* K₂LiRuH₆ in P3̄m1: r2SCAN (remark: the magnetic order is undecided) maximum on-site magnetic moment 0.51 μB, μ0M 0.08 T, energy gain of the FM state over the most stable alternative spin configuration 0.0 meV per magnetic atom
* K₂Fe₅Se₅ in I4/m: r2SCAN (remark: the magnetic order is undecided) maximum on-site magnetic moment 3.10 μB, μ0M 0.00 T
* BaNi₂F₆ in P3̄1m: r2SCAN+U (remark: the magnetic order is undecided) maximum on-site magnetic moment 1.75 μB, μ0M 0.34 T, energy gain of the FM state over the most stable alternative spin configuration 0.0 meV per magnetic atom
* Ba₂FeO₄ in P2₁/c: r2SCAN maximum on-site magnetic moment 2.79 μB, μ0M 0.00 T, energy gain of the FM state over the most stable alternative spin configuration -9 meV per magnetic atom
* CaLaNiFeO6 in Pc: r2SCAN maximum on-site magnetic moment 2.76 μB, μ0M 0.53 T, energy gain of the FM state over the most stable alternative spin configuration 29 meV per magnetic atom
* Ti₄MoCo in P3̄m1: r2SCAN maximum on-site magnetic moment 1.24 μB, μ0M 0.00 T, abs((N_↑ − N_↓)/(N_↑ + N_↓)) at EF 0.00 %, energy gain of the FM state over the most stable alternative spin configuration -27 meV per magnetic atom
* YFeW₂O₈ in P1̄: r2SCAN+U maximum on-site magnetic moment 3.34 μB, μ0M 0.00 T, energy gain of the FM state over the most stable alternative spin configuration -46 meV per magnetic atom
* Sr4CoSbO8 in Cmmm: r2SCAN maximum on-site magnetic moment 2.91 μB, μ0M 0.00 T, energy gain of the FM state over the most stable alternative spin configuration -26 meV per magnetic atom
* alpha-Sr₂Cu(BO₃)₂: r2SCAN+U (remark: the magnetic order is undecided) maximum on-site magnetic moment 0.68 μB, μ0M 0.086 T, energy gain of the FM state over the most stable alternative spin configuration 0.0 meV per magnetic atom
* CuPtF₆ in P1̄: r2SCAN+U (remark: the magnetic order is undecided) maximum on-site magnetic moment 0.81 μB, μ0M 0.12 T, energy gain of the FM state over the most stable alternative spin configuration 0.0 meV per magnetic atom
* LiCo₄As₁₂ in Im3̄: r2SCAN (remark: the magnetic order is undecided) maximum on-site magnetic moment 0.16 μB, μ0M 0.027 T, abs((N_↑ − N_↓)/(N_↑ + N_↓)) at EF 29 %, energy gain of the FM state over the most stable alternative spin configuration 1 meV per magnetic atom
* Al2IrO6 in P42/mnm: r2SCAN maximum on-site magnetic moment 0.34 μB, μ0M 0.00 T, abs((N_↑ − N_↓)/(N_↑ + N_↓)) at EF 0.00 %, energy gain of the FM state over the most stable alternative spin configuration -13 meV per magnetic atom
* Y₃NiAlTe₇ in P6₃: r2SCAN maximum on-site magnetic moment 1.20 μB, μ0M 0.00 T, energy gain of the FM state over the most stable alternative spin configuration -36 meV per magnetic atom
* Cd3MnTe4 in Pmm2: r2SCAN maximum on-site magnetic moment 4.40 μB, μ0M 0.00 T, energy gain of the FM state over the most stable alternative spin configuration -25 meV per magnetic atom
* holmium nickelate perovskite in Pnma: r2SCAN (remark: 4f moments left out) maximum on-site magnetic moment 0.94 μB, μ0M 0.22 T, abs((N_↑ − N_↓)/(N_↑ + N_↓)) at EF 100 %, energy gain of the FM state over the most stable alternative spin configuration 38 meV per magnetic atom
* Co₄Pt in I4/m: r2SCAN maximum on-site magnetic moment 2.04 μB, μ0M 1.58 T, abs((N_↑ − N_↓)/(N_↑ + N_↓)) at EF 73 %, energy gain of the FM state over the most stable alternative spin configuration 102 meV per magnetic atom
* Dy₃CrS₆ in Pnnm: r2SCAN (remark: 4f moments left out; the magnetic order is undecided) maximum on-site magnetic moment 2.78 μB, μ0M 0.18 T, energy gain of the FM state over the most stable alternative spin configuration 0.0 meV per magnetic atom
* HfTaRe in P4/nmm: r2SCAN (remark: the magnetic order is undecided) maximum on-site magnetic moment 0.27 μB, μ0M 0.00 T, abs((N_↑ − N_↓)/(N_↑ + N_↓)) at EF 0.00 %, energy gain of the FM state over the most stable alternative spin configuration -1 meV per magnetic atom
* Mn₃Al₄Si₂ in C2: r2SCAN maximum on-site magnetic moment 2.67 μB, μ0M 0.07 T, abs((N_↑ − N_↓)/(N_↑ + N_↓)) at EF 32 %
* MnIr3 in Pm-3m: r2SCAN maximum on-site magnetic moment 3.41 μB, μ0M 0.00 T, abs((N_↑ − N_↓)/(N_↑ + N_↓)) at EF 0.00 %, energy gain of the FM state over the most stable alternative spin configuration -40 meV per magnetic atom
* lutetium chromite (LuCrO₃) in Pnma: HSE06 maximum on-site magnetic moment 2.41 μB, μ0M 0.00 T, energy gain of the FM state over the most stable alternative spin configuration -22 meV per magnetic atom [observed: ordered moment 2.76 μB (orthorhombic perovskite (GdFeO3 type), for Cr, 1.5 K, neutron powder diffraction)]
* Ti4Mn3Pt in Im-3m: r2SCAN maximum on-site magnetic moment 2.69 μB, μ0M 0.32 T, abs((N_↑ − N_↓)/(N_↑ + N_↓)) at EF 40 %, energy gain of the FM state over the most stable alternative spin configuration 46 meV per magnetic atom
* Mn₂PdB in Cmcm: PBEsol maximum on-site magnetic moment 1.83 μB, μ0M 0.00 T, abs((N_↑ − N_↓)/(N_↑ + N_↓)) at EF 0.00 %, energy gain of the FM state over the most stable alternative spin configuration -63 meV per magnetic atom
* VMo₂O₆ in P4₂/mnm: r2SCAN+U maximum on-site magnetic moment 1.14 μB, μ0M 0.59 T, abs((N_↑ − N_↓)/(N_↑ + N_↓)) at EF 100 %, energy gain of the FM state over the most stable alternative spin configuration 17 meV per magnetic atom